First-principles data

With r²SCAN+SOC, we obtain for BaZnGe [P4/nmm] a computed electronic band gap of 0.00 eV.
Calculations on hexagonal Rb2Ag2SeTe [P-6m2] with N12 yield a lowest optical-branch frequency at the BZ center (negative for an imaginary mode) of 34.04 cm-1.
Calculations on tetragonal AlGa2PAs2 [I-4m2] (+2% [100] uniaxial strain) with TPSSh yield a computed minimum direct energy gap of 1.897 eV.
With PBEsol, we obtain for tetragonal VNi8 [I4/mmm] a mean density of states in a window of roughly ±0.2 eV centred on EF of 1.241 states/eV per atom, a spin polarization near the Fermi level of -30.12 %, an arithmetic mean of the Voigt and Reuss shear moduli of 104.4 GPa, an aggregate Young's modulus Y (VRH) of 273.1 GPa, a C11 of 405.0 GPa and a C12 of 106.1 GPa.
With PBEsol, we obtain for rhombohedral Ca3La2 [R-3m] (4 GPa) (remark: without LO-TO splitting) a maximum zone-center phonon frequency (no LO-TO splitting) of 183 cm-1.
Calculations on orthorhombic AgAu [Pmma] with PBEsol yield a volume per atom of 16.8 Å³ per atom.
Calculations on trigonal KNaZn2Sb2 [P-3m1] with PBEsol yield an incompressibility of 27 GPa.
Calculations on hexagonal Ti [P6/mmm] with PBEsol (remark: without LO-TO splitting) yield a maximum zone-center phonon frequency (no LO-TO splitting) of 224 cm-1.
Calculations on macedonite (PbTiO3) (biaxially strained by +1.5% in the (110) plane) with PBEsol yield a volume per atom of 13.0 Å³ per atom. In the lab, unstrained PbTiO3 (P4mm) shows a volume of 12.63 Å³/atom (diffraction).
Calculations on KHBr2 [R-3m] (-3.6% uniaxial strain along [1-100], other dimensions held) with TPSSh yield a computed minimum direct energy gap of 5.658 eV.
Calculations on tetragonal AlP [P42/mnm] (biaxially strained by -1.5% in the (100) plane) with LDA yield a lowest optical-branch frequency at the BZ center (negative for an imaginary mode) of 45.18 cm-1, an average high-frequency dielectric constant of 8.179 and a zero-frequency electronic refractive index (directional average) of 2.860. As measured, unstrained AlP (F-43m) has an electronic permittivity of 7.54 and a refractive index of 3.027 (at 506 nm, at the band gap energy).
With LMBJ, we obtain for orthorhombic Ba2ScAsS3O3 [Fmm2] a hole effective mass mh* harmonically averaged over directions of 0.967 m₀.
Calculations on Mo2B [P-31m] with PBEsol+DMFT yield a largest long-lived d-shell local moment in the paramagnetic state of 0.054 μB, a max. instantaneous d moment of 1.741 μB and a quasiparticle mass renormalization of 1.109.
Calculations on epsilon-CoSi (-1.2% [110] uniaxial strain) with r2SCAN yield a lowest optical-branch frequency at the BZ center (negative for an imaginary mode) of 207.7 cm-1.
With M05-2X, we obtain for Li2TiF6 [P-31m] a computed electronic band gap of 11.03 eV.
Calculations on B2NP [I-42d] (+2% uniaxial strain along [100]) with PET-OMAD-S (machine-learned potential) yield a volume per atom of 8.6 Å³ per atom.
Calculations on monoclinic RbSnInBr4Cl2 [C2] with PBEsol (remark: doubtful) yield a hole effective mass mh* harmonically averaged over directions of 4.205 m₀.
With r2SCAN, we obtain for rhombohedral Ti3Mo2 [R-3m] (biaxially strained by +2% in the (0001) plane) an a-axis length of 4.584 Å, a cell parameter along the c axis of 13.68 Å, a density of 6.715 g/cm3, an average nearest-neighbor distance ⟨dNN⟩ of 2.646 Å, a minimum first-shell distance around Ti of 2.705 Å and a maximum first-shell bond length around titanium of 3.231 Å.
Calculations on hexagonal Hf2GaB6 [P6/mmm] with HSE06 yield an incompressibility of 199 GPa.
With r2SCAN, we obtain for monoclinic In5P3As2 [Cm] (2 GPa) a volume per atom of 26.0 Å³ per atom.
Calculations on tetragonal HfTa2WO10 [P4mm] with r2SCAN yield a lowest optical-branch frequency at the BZ center (negative for an imaginary mode) of -25.15 cm-1.
With PET-OMat-S (machine-learned potential), we obtain for trigonal NiAgIn2 [P-3m1] a maximum zone-centre phonon frequency ω_max of the modelled cell of 196.0 cm-1.
Calculations on orthorhombic Al2PAs [Pmc21] with DD-RSH-CAM yield a computed minimum direct energy gap of 2.545 eV.
Calculations on rhombohedral LaPdAuZn [R3m] (in the LaPdCuZn lattice) with MS1 yield a mean density of states in a window of roughly ±0.2 eV centred on EF of 0.463 states/eV per atom and an average band velocity magnitude at EF of 5.895 10⁵ m/s.
Calculations on Ti3W5 [Cmmm] with PET-OMat-S (machine-learned potential) yield a ΔHf of 0.02 eV per atom.
Calculations on trigonal TeP2O6F2 [P-3] (+1% biaxial (0001) strain at constant perpendicular cell length) with PBEsol yield a computed minimum direct energy gap of 3.791 eV.
With BEEF-vdW, we obtain for orthorhombic LaRu2Ge2N [Fmmm] a computed electronic band gap of 0.00 eV.
Calculations on Na2CdI4 [Cmmm] with PBEsol+D3(BJ) yield an electron effective mass m* of 0.46 m₀.
Calculations on orthorhombic ScAl4P3Se3 [Pmm2] with r2SCAN yield a hole effective mass mh* harmonically averaged over directions of 0.874 m₀.
With LDA, we obtain for Ga2AlP2As [P-3m1] (at 6 GPa) a volume per atom of 16.0 Å³ per atom.
Calculations on Sr2Ni3 [Immm] with PBEsol yield a mean density of states in a window of roughly ±0.2 eV centred on EF of 0.648 states/eV per atom, an arithmetic mean of the Voigt and Reuss shear moduli of 28.83 GPa, an aggregate Young's modulus Y (VRH) of 74.54 GPa, a direction-averaged Drude plasma frequency of 2.927 eV, a direction-averaged ρλ of 19.52 10⁻¹⁶ Ω m² and a VRH Poisson's ratio of 0.293.
Calculations on monoclinic BaCa4Te5 [C2/m] with r2SCAN yield a polycrystalline shear wave velocity of 2.291 km s⁻¹ and an elastic-constant Debye temperature TD of 231.8 K.